{"formula": "HfNiAl intermetallic", "sg": "P-62m", "xc": "DFT (LDA)", "DOS near EF (about ±0.2 eV) [states/eV per atom]": 0.420}
{"formula": "cobalt iron silicide Co2FeSi", "sg": "P4/mmm", "xc": "SevenNet-l3i5 (machine-learned potential)", "cell volume per atom [Å3/atom]": 11.1}
{"formula": "NbVS2Se2", "sg": "P-3m1", "xc": "DFT-HSE06", "total magnetic moment per atom [μB per atom]": 0.27}
{"formula": "tantalum niobium tungsten carbide TaNb6WC4", "sg": "P3m1", "case": "pressurized to 2 GPa", "xc": "DFT-r2SCAN", "cell volume per atom [Å3/atom]": 13.7}
{"formula": "Co2Ga3", "sg": "P-3m1", "xc": "SevenNet-0 (machine-learned potential)", "cell volume per atom [Å3/atom]": 13.7}
{"formula": "AlN", "sg": "Fm-3m", "case": "-2% uniaxial strain along [110]", "xc": "rSCAN", "calculated smallest direct gap [eV]": 6.577, "experimental value": "AlN (F-43m): smallest direct gap 5.93 eV (film, spectroscopic ellipsometry)"}
{"formula": "V2Co3Ni3 intermetallic", "sg": "Pmmm", "xc": "DFT-r2SCAN", "remark": "doubtful", "heat of formation [eV/atom]": -0.13}
{"formula": "Rb2MnFeC6N6", "sg": "Fm-3m", "case": "-0.5% uniaxial strain along [111]", "xc": "r2SCAN-L", "DOS near EF (about ±0.4 eV) [states/eV per atom]": 0.257, "DOS spin polarization near EF [%]": -99.05, "largest on-site spin moment [μ_B]": 0.935}